Computed values

| crystal | symmetry | case | functional | remark | result | experiment |
|---|---|---|---|---|---|---|
| PdLa2O4 | I4/mmm | on the lattice of La2CuO4 | DFT-PBE | doubtful | density of states within about 0.2 eV of the Fermi energy 0.297 states/eV per atom | - |
| TaBiPb2O6 | P4/mmm | - | DFT-PBEsol | - | density of states within about 0.2 eV of the Fermi energy 0.157 states/eV per atom | - |
| ZrMoS4 | - | sheet, +1.2% biaxial strain in its plane | DFT-PBEsol | - | density of states within about 0.2 eV of the Fermi energy 0.633 states/eV per atom | - |
| Zn2PbSSe2 | P-3m1 | - | DFT-r2SCAN | - | density of states within about 0.2 eV of the Fermi energy 0.034 states/eV per atom | - |
| Al2Ti4CN | P-3m1 | -1.5% uniaxial strain along [1-100], other dimensions held | DFT-PBEsol | - | density of states within about 0.2 eV of the Fermi energy 0.446 states/eV per atom; total energy per atom referenced to zero strain 3.011 meV atom⁻¹; uniaxial stress (+ tensile, − compressive) -4.835 GPa | - |
| GdB2C2 | P4/mbm | - | DFT-PBE | - | density of states within about 0.2 eV of the Fermi energy 0.225 states/eV per atom; spin polarisation of the electronic states near the Fermi level -19.74 %; maximum atom-resolved spin moment 6.739 μB | - |
| TaHfSi2 | R-3m | +1% uniaxial strain along [11-20] | DFT-PBEsol | - | density of states within about 0.2 eV of the Fermi energy 0.543 states/eV per atom; ⟨vF⟩ 4.728 10⁵ m/s; total energy per atom referenced to zero strain 0.451 meV atom⁻¹; uniaxial stress (+ tensile, − compressive) 0.911 GPa | - |
| InAuAgPd | P3m1 | on the lattice of PdAgCuIn | DFT-PBE | - | density of states within about 0.2 eV of the Fermi energy 0.329 states/eV per atom; ⟨vF⟩ 8.823 10⁵ m/s | - |
| VW | I41/amd | -3% biaxial strain in the (001) plane | DFT-PBEsol | - | density of states within about 0.2 eV of the Fermi energy 0.809 states/eV per atom; total energy per atom referenced to zero strain 33.35 meV atom⁻¹; avg. in-plane stress (+ = tension) -13.47 GPa | - |
| CuSnO2 | P4mm | - | SCAN | - | density of states within about 0.2 eV of the Fermi energy 0.373 states/eV per atom; ⟨vF⟩ 3.787 10⁵ m/s | - |
| WNb3C2 | Cm | +1% uniaxial strain along [001] | DFT-r2SCAN | - | density of states within about 0.2 eV of the Fermi energy 0.388 states/eV per atom; total energy per atom referenced to zero strain 1.519 meV atom⁻¹; uniaxial stress (+ tensile, − compressive) 3.730 GPa | - |
| ordered Hf0.25Ti0.75N | Pm-3m | - | DFT (LDA) | - | density of states within about 0.2 eV of the Fermi energy 0.409 states/eV per atom; VRH shear modulus G 199.4 GPa; polycrystalline Young's modulus (Hill) 491.3 GPa; elastic constant C11 687.9 GPa; elastic constant C12 113.9 GPa; elastic constant C44 155.8 GPa | - |
| NbTaCN | Cm | +2.4% uniaxial strain along [100] | DFT-PBE | - | density of states within about 0.2 eV of the Fermi energy 0.535 states/eV per atom; ⟨vF⟩ 3.285 10⁵ m/s; total energy per atom referenced to zero strain 8.115 meV atom⁻¹; uniaxial stress (+ tensile, − compressive) 9.591 GPa | - |
| CuAg2Co | Pmm2 | at 9 GPa | DFT-r2SCAN | - | density of states within about 0.2 eV of the Fermi energy 0.372 states/eV per atom; ⟨vF⟩ 5.888 10⁵ m/s; spin polarisation of the electronic states near the Fermi level -32.38 %; maximum atom-resolved spin moment 1.970 μB | - |
| VWO4 | I-4m2 | started as I-4m2 | LAK | - | density of states within about 0.2 eV of the Fermi energy 0.385 states/eV per atom; spin polarisation of the electronic states near the Fermi level 84.97 %; maximum atom-resolved spin moment 2.130 μB | - |
| Pb4C3Ge | P-4m2 | +1% biaxial strain in the (001) plane | r²SCAN+D3(BJ) | - | density of states within about 0.2 eV of the Fermi energy 0.189 states/eV per atom | - |
| Sn8AuPd | C222 | +1.6% uniaxial strain along [010] | rSCAN | doubtful | density of states within about 0.2 eV of the Fermi energy 0.392 states/eV per atom | - |
| MoSi2-type CuHf2 | I4/mmm | - | r²SCAN+SOC | - | density of states within about 0.2 eV of the Fermi energy 0.463 states/eV per atom; ⟨vF⟩ 3.794 10⁵ m/s | - |
| rutile tungsten(IV) oxide | - | - | DFT-PBEsol | - | density of states within about 0.2 eV of the Fermi energy 0.292 states/eV per atom | - |
| GaAl3S4 | I-42m | at 5 GPa | DFT-PBEsol | - | density of states within about 0.2 eV of the Fermi energy 0.088 states/eV per atom | - |
| Co2OS | P-6m2 | at 10 GPa | PW91 | - | density of states within about 0.2 eV of the Fermi energy 0.532 states/eV per atom; ⟨vF⟩ 2.008 10⁵ m/s | - |
| hcp Ni | P63/mmc | at 4.5 GPa | DFT (LDA) | - | density of states within about 0.2 eV of the Fermi energy 1.882 states/eV per atom; spin polarisation of the electronic states near the Fermi level -82.21 %; maximum atom-resolved spin moment 0.611 μB | Ni (Fm-3m) at ambient pressure: ordered moment 0.6 μB (for Ni, reduced to saturation at 0 K) |
| MnCo2Fe3 | P-3m1 | - | DFT-PBE | - | density of states within about 0.2 eV of the Fermi energy 0.898 states/eV per atom; spin polarisation of the electronic states near the Fermi level 38.36 %; maximum atom-resolved spin moment 2.664 μB | - |
| MoCo | Pm-3m | - | DFT-PBEsol | - | density of states within about 0.2 eV of the Fermi energy 1.614 states/eV per atom; spin polarisation of the electronic states near the Fermi level -26.85 %; maximum atom-resolved spin moment 1.542 μB | - |